Calculated properties

Compound	Symmetry	Functional	Cell volume per atom [Å3/atom]	observed
Rb3Fe2O3(PO4)	Cm	GGA-PBE	18.3	-
NaPF6	P-31c	r²SCAN	12.3	NaPF6 (Fm-3m): volume 13.79 Å³/atom (diffraction)
nickel iron oxide NiFeO₃	R32, rhombohedral	r2SCAN+rVV10	9.3	-
YCI	C2/m, monoclinic	r2SCAN+rVV10	24.6	volume 24.03 Å³/atom (diffraction)
iron vanadium oxide FeV₃O₆	R3, rhombohedral	r2SCAN+U	10.1	-
nickel iron vanadium oxide NiFe₂VO₆	R32, rhombohedral	r²SCAN	9.8	-
orthorhombic perovskite scandium chromite	-	GGA-PBE	10.1	-
alpha-cobalt metal	P6₃/mmc, hexagonal	r²SCAN	10.6	volume 11.07 Å³/atom (diffraction)